DFT results

* Al2RhSc [P4/mmm]: PET-OMAD-S (machine-learned potential) V/N 15.7 Å³/atom
* NaTl-type LiZn: optB88-vdW V/N 14.2 Å³/atom [observed: volume 15.14 Å³/atom (diffraction)]
* GeSi2Sn [P-4m2], +1% isotropic strain within the (001) plane: CHGNet 0.3.0 (machine-learned potential) ΔE vs. the undeformed cell 0.831 meV atom⁻¹, direction-averaged in-plane stress σip (positive for tension) 0.384 GPa
* CsCl-type MgSc: r²SCAN V/N 23.3 Å³/atom
* SeZn [F-43m], lattice parameters set to ZnS values: GGA-PBE hole conductivity effective mass (directional harmonic mean) 0.255 m_0 [observed: unstrained SeZn (zincblende, F-43m): hole mass 0.6 m_e (300 K)]
* rock-salt PSc: CHGNet 0.3.0 (machine-learned potential) bulk modulus 73 GPa
* InTe [Fm-3m]: PW91 density of states within about 0.2 eV of the Fermi energy 0.457 states/eV per atom, mean Fermi velocity ⟨vF⟩ 10.08 10⁵ m/s
* LaRu2Si2 [I4/mmm]: PET-OMAD-S (machine-learned potential) (remark: without LO-TO splitting) highest-frequency Γ mode without LO–TO splitting 381 1/cm
* 3C-GaP, +0.75% isotropic strain within the (001) plane: PBEsol0 calculated band gap 2.75 eV [observed: unstrained GaP (cubic, F-43m): band gap 2.26 eV (300 K)]
* wurtzite CSi, (0001)-plane biaxial strain: +3%, cell clamped out of plane: GGA-PBEsol ΔE vs. the undeformed cell 32.85 meV atom⁻¹, direction-averaged in-plane stress σip (positive for tension) 16.09 GPa
* L21 Cu2InZr: LDA density of states within about 0.2 eV of the Fermi energy 0.318 states/eV per atom, mean Fermi velocity ⟨vF⟩ 7.058 10⁵ m/s
* CCdO3 [R-3c], lattice parameters set to ZnCO3 values: GGA-PBE effective mass of electrons 0.73 m_0
* AlB2P3 [I-4m2]: GW (G0W0 from PBE) calculated minimum vertical band gap 1.505 eV
* WC-type NNb, -2% isotropic strain within the (11-20) plane: revPBE V/N 10.7 Å³/atom [observed: unstrained NNb (P-6m2): volume 10.44 Å³/atom (diffraction)]
* LiI [Fm-3m]: LDA Voigt–Reuss–Hill shear modulus 17.19 GPa, isotropic Young's modulus in the Voigt–Reuss–Hill (VRH) scheme 42.24 GPa, c11 49.35 GPa, c12 14.19 GPa, c44 16.94 GPa [observed: shear modulus 10.89 GPa (NaCl structure, polycrystal, 298 K, Voigt-Reuss-Hill average of single-crystal constants, from single-crystal elastic constants), Young's modulus 27.45 GPa (NaCl structure, polycrystal, 298 K, Voigt-Reuss-Hill average of single-crystal constants, from single-crystal elastic constants), C11 28.5 GPa (NaCl type, 298 K, adiabatic), C12 14 GPa (300 K), C44 13.5 GPa (single crystal, 298 K)]
* defect chalcopyrite CdGa2Se4: PET-OMAD-S (machine-learned potential) bulk modulus 36 GPa [observed: bulk modulus 41.5 GPa (experimental value quoted from Grzechnik et al.)]
* antiperovskite Sr3NSb [Pm-3m]: GGA-PBEsol Poisson's ratio (Voigt–Reuss–Hill average) 0.179, longitudinal wave velocity of the polycrystalline aggregate 4.635 km/s, transverse sound velocity vt of the polycrystalline aggregate 2.899 km/s, elastic Debye temperature θD 316.9 K
* rock-salt CNb [Fm-3m]: GGA-PBEsol intrinsic resistivity at 300 K 18.0 micro-ohm cm [observed: resistivity 51.1 μΩ cm (cubic)]
* RuRhNiAl3 [P4mm]: GGA-PBEsol V/N 12.7 Å³/atom
* antifluorite Na2Se [Fm-3m]: HSE06@PBE calculated band gap 2.96 eV
* SSr2Te [P4/mmm]: GGA-PBEsol V/N 31.7 Å³/atom
* NaI [Fm-3m], at 2 GPa: PET-OMAD-S (machine-learned potential) bulk modulus 25 GPa [observed: NaI (rocksalt, Fm-3m) at ambient pressure: bulk modulus 15.1 GPa (293 K)]
* antifluorite Li2Se [Fm-3m]: GGA-PBEsol hole conductivity effective mass (directional harmonic mean) 0.558 m_0, Voigt–Reuss–Hill shear modulus 26.89 GPa, isotropic Young's modulus in the Voigt–Reuss–Hill (VRH) scheme 64.29 GPa, c11 68.31 GPa, c12 18.63 GPa
* SeSr [Fm-3m], lattice parameters set to CaSe values: GW (G0W0 from PBE) calculated minimum vertical band gap 3.547 eV [observed: unstrained SeSr (NaCl structure, Fm-3m): smallest direct gap 4.47 eV (2 K, at X)]
* α′-Ag3In [Pm-3m]: BLYP V/N 20.9 Å³/atom [observed: volume 17.79 Å³/atom (diffraction)]
* As2CaMg2 [P-3m1]: PBEsol+D3(BJ) V/N 22.0 Å³/atom [observed: volume 23.26 Å³/atom (diffraction)]
* B2 RuTi [Pm-3m]: GGA-PBEsol intrinsic resistivity at 300 K 5.2 micro-ohm cm
* fcc Pd: GGA-PBEsol density of states within about 0.2 eV of the Fermi energy 2.120 states/eV per atom, mean Fermi velocity ⟨vF⟩ 2.957 10⁵ m/s, Voigt–Reuss–Hill shear modulus 53.22 GPa, isotropic Young's modulus in the Voigt–Reuss–Hill (VRH) scheme 146.9 GPa, c11 245.7 GPa, c12 182.9 GPa [observed: shear modulus 43 GPa (polycrystal, 298 K, coarse-grained, ultrasonic), Young's modulus 112 GPa (fcc, 298 K), C11 227 GPa (fcc, 300 K), C12 176.04 GPa (single crystal, 300 K)]
* zinc-blende CdTe: HSE06@PBE calculated minimum vertical band gap 1.445 eV [observed: band gap 1.44 eV (β, 300 K)]
* cubic AsB [F-43m], -1.2% isotropic strain within the (111) plane: GW (G0W0 from PBEsol) calculated band gap 1.68 eV [observed: unstrained AsB (F-43m): band gap 1.8 eV (approximate value)]
* Ru2Si2Y [I4/mmm], lattice parameters set to LaRu2Si2 values: GGA-PBEsol density of states within about 0.2 eV of the Fermi energy 0.517 states/eV per atom, ħω_p (directional average) 4.463 eV, in-plane Drude plasma frequency 3.977 eV, intraband plasma energy for polarisation parallel to the c axis 5.303 eV, direction-averaged resistivity scaling figure of merit (ρ0λ) 13.94 10⁻¹⁶ Ω m², basal-plane resistivity scaling figure of merit (ρ0λ) 16.98 10⁻¹⁶ Ω m²
* BGaP2 [P-4m2], -1.5% isotropic strain within the (001) plane: GGA-PBEsol c44 99.93 GPa, ΔE vs. the undeformed cell 5.430 meV atom⁻¹, direction-averaged in-plane stress σip (positive for tension) -3.518 GPa, Poisson's ratio (Voigt–Reuss–Hill average) 0.232, longitudinal wave velocity of the polycrystalline aggregate 7.807 km/s, transverse sound velocity vt of the polycrystalline aggregate 4.611 km/s